Simulation summary

With vdW-DF-cx, we obtain for Mo1 Se4 Ta2 Te2 [P-6m2] (remark: doubtful: it includes the strain energy of another functional's geometry) a formation energy from the elements of -0.59 eV/atom.
With PET-OMat-S (machine-learned potential), we obtain for MgCoMn2B [P4/mmm] a formation energy from the elements of -0.02 eV/atom.
With RPA@r²SCAN, we obtain for Al1 As1 Ga2 N2 [P3m1] a formation energy from the elements of -0.43 eV/atom.
With SCAN, we obtain for iridium diselenide (IrSe2) [P4_2/mnm] a formation energy from the elements of -0.07 eV/atom.
Calculations on Ge1 S1 Se1 [P4/mbm] with LAK (remark: doubtful: it includes the strain energy of another functional's geometry) yield a formation energy from the elements of 0.15 eV/atom.
Calculations on Mg2 Mn2 S3 Se1 [Cm] with HSE yield a formation energy from the elements of -1.33 eV/atom.
Calculations on Ge1 Lu1 O6 Te1 [P312] with GGA-PBEsol yield a formation energy from the elements of -1.97 eV/atom.
Calculations on Cu2 Rh2 Zn1 [R-3m] with GGA-PBEsol yield a formation energy from the elements of 0.00 eV/atom.
Calculations on Ba2Ag4Sn3As [P-4m2] with vdW-DF-cx (remark: doubtful: it includes the strain energy of another functional's geometry) yield a formation energy from the elements of -0.43 eV/atom.
With HSE, we obtain for Cu6 Lu1 O8 [Fm-3m] a formation energy from the elements of -0.95 eV/atom.
With SevenNet-0 (machine-learned potential), we obtain for nickel monoaluminide (NiAl) [Pmmn] a formation energy from the elements of -0.64 eV/atom. Measurements on NiAl (Pm-3m) find a formation enthalpy of -120 kJ/mol, or -0.64 eV/atom (thermochemical measurement).
Calculations on Hf4Mo3 [R-3m] with SevenNet-0 (machine-learned potential) yield a formation energy from the elements of -0.06 eV/atom.